Task: estimate the DFT (PBEsol) result for PbSi5C6 [No. 156].
Answer: lattice parameter a 3.181 angstrom and unit-cell edge length c 15.78 angstrom

Measurements on ZrSiO4 (I41/a) find a = 4.73, c = 10.48 Å (scheelite-type, high-pressure phase).
Q: What does DFT (PBEsol) give for reidite (zirconium silicate)?
A: The lattice parameter a is 4.735 angstrom and the unit-cell edge length c is 10.47 angstrom.

Experimentally, AlF3 (R-3c) has a = 4.925, c = 12.448 Å (VF3 type).
Q: What does r2SCAN meta-GGA give for alpha-aluminum fluoride?
A: The lattice parameter a is 4.872 angstrom and the unit-cell edge length c is 12.48 angstrom.

In the lab, CuInSe2 (I-42d) shows a = 5.78, c = 11.6 Å (chalcopyrite, 300 K).
Task: estimate the DFT (PBEsol) result for chalcopyrite copper indium diselenide [No. 122].
Answer: lattice parameter a 5.775 angstrom and unit-cell edge length c 11.59 angstrom

Q: What does r2SCAN meta-GGA give for substitutional boron on the carbon site (site 4 of 5) in silicon carbide (SiC) [No. 156] (sublattice concentration 1/20)?
A: The lattice parameter a is 3.085 angstrom, the unit-cell edge length c is 12.67 angstrom, the average distance from the dopant site to its 4 nearest neighbors is 1.944 angstrom and the change in average atomic volume is 1.132 %.

Q: What does DFT (PBEsol) give for WMoC2 [No. 25]?
A: The lattice parameter a is 2.820 angstrom, the b lattice parameter is 2.897 angstrom and the unit-cell edge length c is 5.017 angstrom.

Q: What does PBE+D3(BJ) give for Bi4S3Se3 [C2/m]?
A: The lattice parameter a is 18.80 angstrom, the b lattice parameter is 4.078 angstrom, the unit-cell edge length c is 7.063 angstrom, the D_calc is 7.225 g cm⁻³, the average nearest-neighbour interatomic distance is 2.813 angstrom and the β (conventional cell) is 97.07 degrees.

Task: estimate the DFT (PBEsol) result for CdZn4SSe4 [Cm].
Answer: lattice parameter a 6.928 angstrom, b lattice parameter 4.001 angstrom and unit-cell edge length c 16.64 angstrom

When WS2 (P63/mmc) is measured, a = 3.153, c = 12.323 Å (2H).
Q: What does rVV10 give for 2H-tungsten disulfide [No. 194]?
A: The lattice parameter a is 3.214 angstrom and the unit-cell edge length c is 12.48 angstrom.

In experiments on Ti4Nb3Al9 (P4/mmm), a = 5.607, c = 8.27 Å (X-ray diffraction).
Task: estimate the r2SCAN meta-GGA result for Ti4Nb3Al9 [No. 123].
Answer: lattice parameter a 5.625 angstrom and unit-cell edge length c 8.182 angstrom

Task: estimate the DFT-LDA result for substitutional cadmium on the indium site (site 3 of 3) in ScIn3O6 [No. 146] (sublattice concentration 1/12).
Answer: lattice parameter a 5.425 angstrom, unit-cell edge length c 14.38 angstrom, average distance from the dopant site to its 6 nearest neighbors 2.249 angstrom and change in average atomic volume 0.426 %

Task: estimate the r2SCAN meta-GGA result for Al substituting for Zn (site 5 of 5) in Mg2Zn5O7 [R3m] (1 in 15).
Answer: lattice parameter a 3.225 angstrom, unit-cell edge length c 55.08 angstrom, average distance from the dopant site to its 4 nearest neighbors 1.800 angstrom and change in average atomic volume 0.029 %

Task: estimate the DFT (PBEsol) result for Sb substituting for Sn (8-fold site) in Co3Sn2S2 [R-3m] (1 in 8).
Answer: lattice parameter a 5.296 angstrom, unit-cell edge length c 12.95 angstrom, average distance from the dopant site to its 8 nearest neighbors 2.686 angstrom and change in average atomic volume 0.004 %

Task: estimate the r2SCAN meta-GGA result for YScInN3 [No. 12].
Answer: lattice parameter a 11.08 angstrom, b lattice parameter 3.340 angstrom, unit-cell edge length c 9.323 angstrom and β (conventional cell) 115.5 degrees

Task: estimate the DFT (PBEsol) result for BaTaO3 [R-3m] (under -2% of biaxial strain in the (111) plane).
Answer: lattice parameter a 5.650 angstrom and unit-cell edge length c 7.193 angstrom

Q: What does r2SCAN meta-GGA give for NaGaSe2 [No. 140]?
A: The lattice parameter a is 7.600 angstrom and the unit-cell edge length c is 6.386 angstrom.

Q: What does DFT (PBEsol) give for substitutional arsenic on the silicon site in B20 nickel monosilicide [No. 198] (sublattice concentration 1/16)?
A: The lattice parameter a is 4.490 angstrom, the average distance from the dopant site to its 7 nearest neighbors is 2.502 angstrom and the change in average atomic volume is 1.494 %.

Q: What does DFT (PBEsol) give for RuPdSi4 [No. 166]?
A: The lattice parameter a is 4.004 angstrom and the unit-cell edge length c is 19.78 angstrom.

Q: What does DFT (PBE) give for substitutional antimony on the bismuth site (site 6 of 6) in GaAlBi2 [No. 1] (sublattice concentration 1/12)?
A: The lattice parameter a is 4.537 angstrom, the b lattice parameter is 7.455 angstrom, the unit-cell edge length c is 11.98 angstrom, the average distance from the dopant site to its 4 nearest neighbors is 2.724 angstrom and the change in average atomic volume is -0.877 %.

Task: estimate the DFT-LDA result for substitutional silicon on the nitrogen site in w-indium nitride (25% Si-doped).
Answer: lattice parameter a 3.548 angstrom, unit-cell edge length c 6.285 angstrom, average distance from the dopant site to its 4 nearest neighbors 2.560 angstrom and change in average atomic volume 13.84 %

Q: What does DFT (PBEsol) give for Si4CGe3 [No. 38]?
A: The lattice parameter a is 3.711 angstrom, the b lattice parameter is 7.472 angstrom and the unit-cell edge length c is 10.54 angstrom.

Task: estimate the r2SCAN meta-GGA result for substitutional boron on the nitrogen site in Hf3CN2 [No. 164] (sublattice concentration 1/8).
Answer: lattice parameter a 3.242 angstrom, unit-cell edge length c 7.924 angstrom, average distance from the dopant site to its 6 nearest neighbors 2.292 angstrom and change in average atomic volume 1.725 %

Task: estimate the DFT (PBEsol) result for HfTiV2O8 [No. 6].
Answer: lattice parameter a 5.850 angstrom, b lattice parameter 3.795 angstrom, unit-cell edge length c 8.966 angstrom and β (conventional cell) 90.66 degrees

Q: What does DFT (PBE) give for WMo3N4 [P-3m1]?
A: The lattice parameter a is 2.859 angstrom and the unit-cell edge length c is 11.47 angstrom.

Q: What does DFT (PBEsol) give for Li2VO2 [No. 12]?
A: The lattice parameter a is 5.151 angstrom, the b lattice parameter is 3.120 angstrom and the unit-cell edge length c is 5.258 angstrom.

Q: What does DFT (PBEsol) give for substitutional germanium on the aluminum site in NiCuAl [No. 156] (11.1% Ge-doped)?
A: The lattice parameter a is 2.654 angstrom, the unit-cell edge length c is 5.970 angstrom, the average distance from the dopant site to its 12 nearest neighbors is 2.590 angstrom and the change in average atomic volume is 0.238 %.

Task: estimate the DFT (PBEsol) result for substitutional iron on the aluminum site (next to 9 Al and 4 Rh) in RhCuAl6 [No. 123] (sublattice concentration 1/24).
Answer: lattice parameter a 2.785 angstrom, unit-cell edge length c 15.23 angstrom, average distance from the dopant site to its 13 nearest neighbors 2.788 angstrom and change in average atomic volume -1.306 %

Q: What does DFT (PBE) give for substitutional phosphorus on the nitrogen site in δ′-niobium nitride (5.56% P-doped)?
A: The lattice parameter a is 3.013 angstrom, the unit-cell edge length c is 5.607 angstrom, the average distance from the dopant site to its 6 nearest neighbors is 2.355 angstrom and the change in average atomic volume is 2.810 %.

Q: What does r2SCAN+D3(BJ) give for YSbI6 [No. 146]?
A: The lattice parameter a is 7.510 angstrom, the unit-cell edge length c is 20.82 angstrom, the D_calc is 4.764 g cm⁻³, the average nearest-neighbour interatomic distance is 3.026 angstrom and the average interlayer spacing is 6.938 angstrom.

Q: What does PBE+D3(BJ) give for Ga4TeSeS2 [No. 156]?
A: The lattice parameter a is 3.774 angstrom and the unit-cell edge length c is 15.84 angstrom.

Q: What does rev-vdW-DF2 give for PbCdSe2 [P3m1]?
A: The lattice parameter a is 4.179 angstrom and the unit-cell edge length c is 15.07 angstrom.

As measured, ZnS (F-43m) has a = 5.4 Å (sphalerite 3C, cubic cell) and a density of 4.09 g/cm³ (α, cubic, 293 K).
Q: What does DFT (PBEsol) give for zinc-blende ZnS [F-43m]?
A: The lattice parameter a is 5.351 angstrom, the D_calc is 4.224 g cm⁻³, the average nearest-neighbour interatomic distance is 2.317 angstrom and the shortest interatomic distance is 2.317 angstrom.